DFT results

With WC, we obtain for orthorhombic Cu1 La2 Ni1 in #38 (shear strain of +6.75% between the [100] and [001] directions) a N(E) within ~0.2 eV of EF of 0.926 states/eV per atom, a mean Fermi speed of 2.798 10⁵ m/s, a strain energy Es of 4.591 meV atom⁻¹ and a tangential stress of 1.174 GPa.

With TPSS, we obtain for rhombohedral VBO3 (vanadium(III) borate) in #148 (remark: not the ground state) a net spin moment of 0.00 μB per atom. Experiment gives VBO3 (R-3c) a net moment of 0.362 μB/atom (from static magnetisation).

Calculations on monoclinic C10H8BrN3O2 in #11 (+2% (001) biaxial strain, out-of-plane dimension fixed) with rVV10 yield a strain energy Es of 0.913 meV atom⁻¹ and an average in-plane normal stress (+ tensile, − compressive) of 0.613 GPa.

With PET-MAD-S 1.6 (machine-learned potential), we obtain for Au2CdGeS4 in Pmn21 a mean atomic volume of 23.0 Å³ per atom.

With HSE06+D3(BJ), we obtain for monoclinic C24H16 in #4 (under 8 GPa) a calculated energy band gap of 0.64 eV. Experimentally, C24H16 (P21) has an optical gap of 2.21 eV (film, UV-vis absorption onset).

With MACE-MPA-0 (machine-learned potential), we obtain for cubic Ba2 Co1 O6 Os1 in #225 (remark: not the ground state) a Voigt–Reuss–Hill shear modulus of 44.11 GPa, a Young's modulus (Voigt–Reuss–Hill average) of 116.1 GPa, a ν_VRH of 0.316, a speed of sound (longitudinal, polycrystalline) of 4.699 km/s, an aggregate shear-wave velocity VS of 2.437 km/s and a θD from the mean sound velocity of 338.1 K.

Calculations on TiRhAgAl in I-4m2 with HSE12s (remark: doubtful: the cell is unstable against strain in DFT) yield an elastic modulus C11 of 125.3 GPa, an elastic modulus C12 of 211.3 GPa, an elastic modulus C13 of 136.5 GPa, an elastic modulus C33 of 219.4 GPa and an elastic modulus C44 of 16.62 GPa.

With r²SCAN, we obtain for trigonal As1 O6 Sb1 Sr1 in #149 (shear strain of +4.5% between the [1-100] and [0001] directions) an E_onset (α = 10 μm⁻¹) of 4.905 eV, an optical reflectivity at a wavelength of 589 nm of 9.091 %, a n at 589 nm of 1.863, an optical extinction coefficient at a wavelength of 589 nm of 0.000, a n at 193 nm of 1.864 and an optical extinction coefficient at a wavelength of 193 nm of 0.540.

With r2SCAN+D3(BJ), we obtain for trigonal S3 Se1 V1 W1 in #156 a mean atomic volume of 18.3 Å³ per atom.

Calculations on tetragonal Al1 Ni2 Pd1 in #123 with SevenNet-0 (machine-learned potential) yield a Voigt–Reuss–Hill shear modulus of 57.66 GPa, a Young's modulus (Voigt–Reuss–Hill average) of 154.3 GPa, an elastic modulus C11 of 202.4 GPa, an elastic modulus C12 of 164.5 GPa, an elastic modulus C13 of 125.7 GPa and an elastic modulus C33 of 196.7 GPa.

Calculations on tetragonal Co2 Ru3 in #139 (+2.4% [001] uniaxial strain, lateral dimensions fixed) with HSEsol yield a calculated energy band gap of 0.00 eV.

Calculations on hexagonal Au1 O2 Y1 in #194 (under uniaxial strain of +3% in the [11-20] direction) with LDA yield a calculated energy band gap of 2.45 eV.